First-principles data

When rock-salt lithium bromide (pressurized to 6 GPa) is calculated with PW91, the volume is 17.8 Å³/atom. Experiment gives LiBr (Fm-3m) at ambient pressure a volume of 20.81 Å³/atom (diffraction).
When ordered Si0.5Sn0.5 (F-43m) is calculated with PBEsol, the bulk modulus is 62 GPa.
When NbO6Sr2Zr (P4/mmm) (initialized in the P4mm phase) is calculated with PBEsol, the calculated band gap is 0.00 eV.
When LiNaNb2O6 (R3) is calculated with vdW-DF2, the hole mass (harmonic mean over directions) is 2.646 m_e.
When Ca3S2Se (P-6m2) is calculated with PBEsol, the hole mass (harmonic mean over directions) is 0.668 m_e.
When Pt3NiAl4 (R3) is calculated with PBEsol, the density of states within about 0.2 eV of the Fermi level is 0.203 states/eV per atom.
We ran PBE0@PBE on K2Se5Sn2 (C2/c) and found that its calculated band gap is 2.27 eV.
We ran PBEsol on Al8Co3Cu3Ni2 (Pmm2) (pressurized to 5 GPa) and found that its lattice constant a is 2.840 Å, its lattice constant b is 5.716 Å, its lattice constant c is 11.46 Å, its density is 6.253 g/cm³, its mean distance to the nearest neighbour is 2.446 Å and its shortest distance from Ni to its first shell of neighbours is 2.433 Å.
When LuNi2Ge2 (I4/mmm) is calculated with PBE (remark: without LO-TO splitting), the top optical phonon is 260 cm-1.
When a sheet of ZrSSe is calculated with PBE, the mean in-plane Young's modulus of the sheet is 68.73 N/m.
We ran HSE06@PBE on GeHf2O8Sn (Immm) (pressurized to 10 GPa) and found that its calculated band gap is 4.10 eV.
When TiSi (Cmmm) is calculated with PBEsol, the density of states within about 0.2 eV of the Fermi level is 0.548 states/eV per atom and the mean Fermi velocity is 4.359 10⁵ m/s.
We ran r²SCAN on RbAgO (I4/mmm) (-0.5% biaxial strain in the (001) plane) and found that its lattice constant a is 9.986 Å, its lattice constant c is 5.822 Å, its density is 4.790 g/cm³, its mean distance to the nearest neighbour is 2.302 Å, its shortest distance from O to its first shell of neighbours is 2.049 Å and its longest distance from O to its first shell of neighbours is 2.049 Å. Experimentally, unstrained RbAgO (I4/mmm) has a = 10.025, c = 5.67 Å.
When AgAsCl4 (P-1) is calculated with vdW-DF-C09, the density of states within about 0.2 eV of the Fermi level is 0.743 states/eV per atom.
When IrMoNi2Si4 (Pm) is calculated with PET-OMat-S (machine-learned potential), the shear modulus (Hill average) is 63.67 GPa and the Young's modulus (Hill average) is 170.3 GPa.
When Ba2Mn3O10Sr2 (I4/mmm) is calculated with PBE+U, the largest spin moment on one atom is 3.380 μB.